Within GW (G₀W₀@PBE), Al₄P₃As (space group I4̄2m) is found to have a calculated smallest direct gap of 2.249 eV.
PdCoMn₂Sb₂ (space group R3m) was studied in PBE, where its magnetic moment per atom equals 1.2 μB per atom.
Within MACE-MPA-0 (machine-learned potential), Zn₂SnMgO₄ (space group Cm) (remark: without LO-TO splitting) is found to have a highest optical phonon frequency at Γ of 534 1/cm.
Ag5Cl3I2 (space group Immm) (+3% biaxial strain in the (001) plane) was studied in HSE06@PBE, where its calculated band gap equals 1.8 eV.
When V2O5 (Pmmn) is measured, a = 11.51, c = 4.37 Å (single crystal, on the paper's own axes). Within PBE+D3(BJ), alpha-V₂O₅ (under an applied pressure of 2 GPa) (remark: doubtful) is found to have a lattice constant c of 4.202 angstrom.
Within SevenNet-0 (machine-learned potential), W3Sb7 (space group Im-3m) is found to have a VRH shear modulus G of 30.57 GPa, an E_Hill of 84.62 GPa, an elastic tensor component C11 of 153.9 GPa, an elastic tensor component C12 of 105.2 GPa, an elastic tensor component C44 of 35.60 GPa and an isotropic Poisson ratio (VRH) of 0.384.
Within LAK, Al₂CuCo (space group P4/mmm) is found to have a density of states N(E) averaged over approximately EF ± 0.2 eV of 0.347 states/eV per atom, a mean magnitude of the group velocity on the Fermi surface of 5.842 10⁵ m/s, a near-EF spin polarization of -29.51 % and a largest atomic spin magnetic moment of 0.937 μB.
Within PET-OMat-S (machine-learned potential), MoZr2N3 (space group P-3m1) is found to have a VRH shear modulus G of 86.23 GPa, an E_Hill of 231.9 GPa, an elastic tensor component C11 of 334.3 GPa, an elastic tensor component C12 of 200.4 GPa, an elastic tensor component C13 of 196.9 GPa and an elastic tensor component C33 of 390.7 GPa.
Experiment gives unstrained GaPO4 (C2221) a volume of 13.89 Å³/atom (diffraction). Within PBEsol, α-cristobalite GaPO₄ (uniaxial [010] strain of -1.6%) is found to have a mean atomic volume of 14 Å³/atom.
Within PBEsol, an isolated sheet of Ti₄Se₄TeS₃ (remark: doubtful) is found to have a work function Φ of 5.3 eV.
Within r²SCAN, SnMg₂SiN₄ (space group I4̄) is found to have an electron band mass of 0.28 mₑ.
In₂AlN₃ (space group P3̄m1) was studied in LAK, where its lowest ω_opt(Γ) (< 0 if imaginary) equals 110.0 1/cm.
Within PBE+U, MnLiGeO₄ (space group P2₁/m) is found to have a mean atomic volume of 11 Å³/atom.
Within PBE, an isolated sheet of Bi₂BrICl₄ (+0.5% equibiaxial in-plane strain) is found to have an electron band mass of 0.69 mₑ.
Within r2SCAN+rVV10, Zn₅MgSe₃Te₃ (space group P3m1) is found to have a hole conductivity effective mass (directional harmonic mean) of 0.325 mₑ.
Within PET-OMat-S (machine-learned potential), B₃As₃N₈ (space group Pm) is found to have a mean atomic volume of 10 Å³/atom.
Within rSCAN, In₃Lu (space group Pm3̄m) (remark: doubtful) is found to have a density of states N(E) averaged over approximately EF ± 0.2 eV of 0.389 states/eV per atom.
thortveitite-type V₂Zn₂O₇ (under an applied pressure of 12 GPa) was studied in PBE, where its first-shell O bond distance (max.) equals 1.742 angstrom and its volumetric strain equals -12.41 %.
Cd₅S₃Se₂ (space group R3m) ((0001) in-plane biaxial strain of +2%) was studied in PET-OMAD-S+D3(BJ) (machine-learned potential), where its mean atomic volume equals 26 Å³/atom.
Within SCAN, TaNS (space group C2/m) is found to have an electron band mass of 1.25 mₑ.
Within PBE, ZnFe₆Si (space group P2/m) is found to have a mean atomic volume of 12 Å³/atom.
Experimentally, Sb2Te3 (R-3m) at ambient pressure has a = 4.264, c = 30.458 Å and a density of 6.5 g/cm³ (300 K). Sb₂Te₃ (space group R3̄m) (under an applied pressure of 1.5 GPa) was studied in PBE+D3(BJ), where its cell parameter a equals 4.224 angstrom, its lattice constant c equals 29.35 angstrom, its density equals 6.878 g/cm³, its ⟨dNN⟩ equals 3.010 angstrom, its minimum first-shell distance around Te equals 2.983 angstrom and its first-shell Te bond distance (max.) equals 3.118 angstrom.
Within PBEsol, MnTiSr₂O₆ (space group P4/mmm) (remark: doubtful) is found to have a density of states N(E) averaged over approximately EF ± 0.2 eV of 0.050 states/eV per atom, a near-EF spin polarization of 99.91 % and a largest atomic spin magnetic moment of 2.314 μB.
Within PBEsol, GaBNP (space group P3m1) is found to have a cell parameter a of 3.179 angstrom, a lattice constant c of 5.350 angstrom, a density of 4.452 g/cm³ and a ⟨dNN⟩ of 1.773 angstrom.
Within PBEsol, L12 Au₃Pd (uniaxial [001] strain of -3%) is found to have a lowest ω_opt(Γ) (< 0 if imaginary) of 89.47 1/cm.
Within PBEsol, gamma-CuTi (under an applied pressure of 3 GPa) is found to have a volumetric strain of -1.955 %.
Cd3SSeTe (space group Cm) (Cm order with 57% unlike pairs) was studied in PET-OMAD-S+D3(BJ) (machine-learned potential), where its mean atomic volume equals 28 Å³/atom.
ReWS₃Se (space group P3m1) was studied in LDA, where its ΔEf equals -0.6 eV per atom.
In the lab, unstrained MgS (Fm-3m) shows a volume of 17.61 Å³/atom (diffraction). rock-salt MgS ((001) in-plane biaxial strain of +3%) was studied in PBE, where its mean atomic volume equals 19 Å³/atom.
Within r²SCAN, Rb2Pd3Se4 (space group Fddd) (-0.5% uniaxial strain along [010]) is found to have a mean atomic volume of 27 Å³/atom.
Within PBE, AlCu₂Ni (space group P2/m) ((001) in-plane biaxial strain of +0.5%) is found to have a first-shell Ni bond distance (max.) of 2.743 angstrom.
Within PBEsol, TiSiC2 (space group P3m1) is found to have a mean atomic volume of 12 Å³/atom.